Calculations on tetragonal Nb3MoNi2Cu2 (P4mm) with HISS yield a calculated bandgap of 0.0 eV.

With hybrid DFT (HSE06), we obtain for rhombohedral LiCrCoIO6 (R3) a calculated bandgap of 2.6 eV.

With AM05, we obtain for a (110)-oriented surface of tetragonal TiPtAu (P4/nmm) (t_film = 9.5 Å) a calculated bandgap of 0.0 eV.

Calculations on a sheet of WMoSSe3 (P2/m) (1 layer) with HISS yield a calculated bandgap of 2.1 eV.

Calculations on monoclinic Na4GaI5 (C2/m) with HISS yield a calculated bandgap of 4.1 eV.

Calculations on a (010)-oriented surface of orthorhombic La3Ni2Ge2 (Immm) (t_film = 8.6 Å) with HISS yield a calculated bandgap of 0.0 eV.

With HISS+SOC, we obtain for a (100)-oriented surface of tetragonal SrRh2Ga2 (I4/mmm) (t_film = 8.6 Å) a calculated bandgap of 0.0 eV.

Calculations on a (100)-oriented surface of tetragonal HfTa2Al2 (P4/mbm) (t_film = 10.7 Å) with hybrid DFT (HSE06) yield a calculated bandgap of 0.0 eV.

With DFT (PBEsol), we obtain for a (11-20)-oriented surface of hexagonal MnCuGa (P63/mmc) (t_film = 8.2 Å) a calculated bandgap of 0.0 eV.

Calculations on monoclinic KOsOBr4 (C2/m) with HSE06+D3(BJ) yield a calculated bandgap of 0.0 eV.

Calculations on a (101)-oriented surface of tetragonal TiZn (P4/mmm) (t_film = 4.5 Å) with DFT (PBEsol) yield a calculated bandgap of 0.0 eV.

With AK13, we obtain for Sn4MgZnO6 (Pm) a calculated bandgap of 2.0 eV.

Calculations on a (11-20)-oriented surface of rhombohedral BaCoF6 (R-3m) (t_film = 7.3 Å) with hybrid DFT (HSE06) yield a calculated bandgap of 3.2 eV.

Calculations on a (10-10)-oriented surface of trigonal In3SbTe2 (P-3m1) (t_film = 14.9 Å) with hybrid DFT (HSE06) yield a calculated bandgap of 0.0 eV.

With hybrid DFT (HSE06), we obtain for tetragonal Ta2MoPd (P4/mmm) a calculated bandgap of 0.0 eV.

With sX-LDA, we obtain for a (010)-oriented surface of monoclinic RuPSe (P21/c) (t_film = 5.9 Å) a calculated bandgap of 0.4 eV.

Calculations on the (11-20) surface of Mg2Cd3S4Te (R3m) (6.3 Å film) with hybrid DFT (HSE06) yield a calculated bandgap of 2.7 eV.

Calculations on triclinic W4O6I5Br3 (P1) with hybrid DFT (HSE06) yield a calculated bandgap of 0.0 eV.

Calculations on a (010)-oriented surface of monoclinic La2YScO6 (P21/c) (t_film = 11.8 Å) with hybrid DFT (HSE06) yield a calculated bandgap of 4.6 eV.

With DFT (PBEsol), we obtain for a (10-10)-oriented surface of hexagonal Fe2Ge (P-62m) (t_film = 11.4 Å) a calculated bandgap of 0.0 eV.

Calculations on a sheet of InBiS (C2/m) (2 layers) with MS-PBEl yield a calculated bandgap of 1.1 eV.

Calculations on a (100)-oriented surface of tetragonal Pb3Sn2SeTe4 (I4/mmm) (t_film = 8.9 Å) with DFT (PBEsol) yield a calculated bandgap of 0.3 eV.

With HISS, we obtain for ZnPS3 (P-1) a calculated bandgap of 4.5 eV. Experimentally, ZnPS3 (C2/m) has a band gap of 3.4 eV.

With GAM, we obtain for tetragonal BaGeAs2 (I-42d) a calculated bandgap of 0.2 eV.